compound & symmetry & case & lab value & method & remark & result \\
\hline
HgCd$_{3}$S$_{4}$ & P3m1 & - & - & HSE06@PBE & - & calculated direct band gap 1.313 eV \\
vacancy-ordered double perovskite caesium hexachloroplatinate & - & +1.5% (001) biaxial strain & unstrained Cs2PtCl6 (Fm-3m): optical gap = 2.16 eV (powder) & GW (G0W0 from PBE) & - & calculated bandgap energy 4.40 eV \\
In$_{3}$BiSe$_{2}$Te$_{4}$ & Cm & - & - & PBE+D3(BJ) & doubtful & average DOS within approximately ±0.2 eV of the Fermi level 0.213 states/eV per atom \\
spinel CdIn2O4 & Fd-3m & - & volume = 13.75 Å³/atom (diffraction) & PBE & - & average volume per atom 14.5 A^3/atom \\
Sc$_{2}$RuLi & Fm$\bar{3}$m & - & - & LDA & without LO-TO splitting & ω$_{max}$(Γ) 410 cm-1 \\
L12 PtFe$_{3}$ & Pm$\bar{3}$m & - & - & PBEsol & - & bulk modulus 192 GPa \\
zircon-type ZrSiO$_{4}$ & - & -3% uniaxial deformation along [110] & unstrained ZrSiO4 (zircon, I41/amd): electronic permittivity = 3.84 (at optical frequencies, approximate), refractive index = 1.97 (approximate mean index) & r2SCAN & - & minimum optical phonon frequency ω$_{min}$ at the Γ point (imaginary modes negative) 130.4 cm-1; mean clamped-ion dielectric constant 3.884; directionally averaged long-wavelength refractive index 1.971 \\
CoAg2Cu & P2/m & -0.8% biaxial strain in the (010) plane & - & PBEsol & doubtful & out-of-plane strain normal to (010) 0.665 % \\
BiSbSe$_{3}$ & R3m & - & - & r2SCAN+D4 & - & formation energy from the elements -0.35 eV/atom \\
Sn$_{5}$Si$_{7}$ & P3m1 & - & - & MACE-MPA-0 (machine-learned potential) & - & G$_{VRH}$ 26.60 GPa; Hill-averaged Young's modulus 70.33 GPa; c$_{11}$ 100.5 GPa; c$_{12}$ 52.77 GPa; c$_{13}$ 39.34 GPa; c$_{33}$ 129.3 GPa \\
kyanite (Al$_{2}$SiO$_{5}$) & - & - & volume = 9.17 Å³/atom (diffraction) & rigid-ion Morse (force field) & - & average volume per atom 9.1 A^3/atom \\
Zn$_{3}$MgO$_{4}$ & P$\bar{4}$3m & - & - & MACE-MPA-0 (machine-learned potential) & - & formation energy from the elements -1.87 eV/atom \\
GaInO$_{3}$ & Cm & - & - & PBEsol & - & direction-averaged hole mass m$_{h}$ (harmonic mean) 1.737 m0 \\
ZnB4Pb & Pmmm & - & - & optB88-vdW & doubtful: it relaxed to a cell whose proportions differ from the given one's by over 8% & average volume per atom 12.2 A^3/atom \\
zinc-blende aluminium phosphide & - & uniaxial strain ∥ [110]: +3.6%, transverse dimensions constant & unstrained AlP (zincblende, F-43m): zone-centre TO phonon = 439.4 cm⁻¹ (single crystal) & PBE & without LO-TO splitting & ω$_{max}$(Γ) 418 cm-1 \\
AlCuAgCo & I$\bar{4}$m2 & - & - & EAM (force field) & - & G$_{VRH}$ 38.15 GPa; Hill-averaged Young's modulus 104.1 GPa; Poisson's ratio from the Hill-averaged bulk and shear moduli 0.364; polycrystalline longitudinal sound velocity 4.913 km s⁻¹; v$_{t}$ (polycrystal) 2.271 km s⁻¹; Debye temperature (elastic) 312.8 K \\
ReNbS$_{2}$Te$_{2}$ & Pm & - & - & PBE+D3(BJ) & - & calculated bandgap energy 0.00 eV \\
Ge$_{3}$Si$_{3}$N$_{8}$ & R3 & - & - & PBEsol & doubtful & direction-averaged hole mass m$_{h}$ (harmonic mean) 1.429 m0 \\
zinc-blende NbN & F-43m & - & NbN (Fm-3m): volume = 10.50 Å³/atom (diffraction) & PBEsol & - & average volume per atom 13.1 A^3/atom \\
HgCd$_{2}$S$_{3}$ & I$\bar{4}$m2 & +2% (001) biaxial strain & - & LAK & - & E(ε) − E(0) 3.340 meV per atom; average in-plane stress (σ$_{xx}$ + σ$_{yy}$)/2 (tensile > 0) 0.917 GPa \\
FeCo2Ni & P2/m & - & - & EAM (force field) & without LO-TO splitting & ω$_{max}$(Γ) 313 cm-1 \\
Co$_{3}$Ir$_{3}$Nb$_{2}$ & P$\bar{4}$m2 & - & - & PBEsol & - & formation energy from the elements -0.42 eV/atom \\
iron sesquioxide (Fe$_{2}$O$_{3}$) & R$\bar{3}$c & (0001) biaxial strain, ε$_{∥}$ = +3%, ε$_{⊥}$ = 0 & - & PBEsol & - & mean NN distance 1.917 Å; d$_{min}$(Fe–first shell) 1.917 Å; d$_{max}$ from Fe to its first coordination shell 1.971 Å \\
titanium orthosilicate (TiSiO$_{4}$) & Pmma & - & - & vdW-DF-cx & doubtful & direction-averaged hole mass m$_{h}$ (harmonic mean) 1.311 m0 \\
NbSe2 & - & sheet, -0.75% biaxial strain in its plane & - & MACE-MPA-0 (machine-learned potential) & - & minimum optical phonon frequency ω$_{min}$ at the Γ point (imaginary modes negative) 114.9 cm-1 \\
HfMn$_{2}$BaO$_{6}$ & R3 & - & - & PET-OMat-S (machine-learned potential) & without LO-TO splitting & ω$_{max}$(Γ) 593 cm-1 \\
Pb$_{4}$SnGe$_{5}$ & I$\bar{4}$m2 & - & - & SevenNet-0 (machine-learned potential) & - & average volume per atom 33.1 A^3/atom \\
Cr$_{4}$MgSe$_{8}$ & R3m & using the MgCr$_{4}$S$_{8}$ cell parameters & - & r2SCAN & - & net magnetic moment μ 0.79 Bohr magnetons per atom \\
Bi$_{5}$GaIn$_{4}$ & R3m & - & - & r2SCAN+SOC & doubtful & average DOS within approximately ±0.2 eV of the Fermi level 0.122 states/eV per atom \\
MnCu7Sb4 & Amm2 & +1% uniaxial strain along [001] & - & PBE & - & d$_{max}$ from Mn to its first coordination shell 2.867 Å; avg. transverse strain ε$_{T}$ -0.377 % \\
NbNiSi$_{2}$ & Pmmm & - & - & PBEsol & - & average DOS within approximately ±0.2 eV of the Fermi level 0.502 states/eV per atom; mean Fermi speed 4.221 10⁵ m/s \\
InAl$_{3}$As$_{4}$ & P$\bar{4}$3m & - & - & LDA & - & average volume per atom 23.8 A^3/atom \\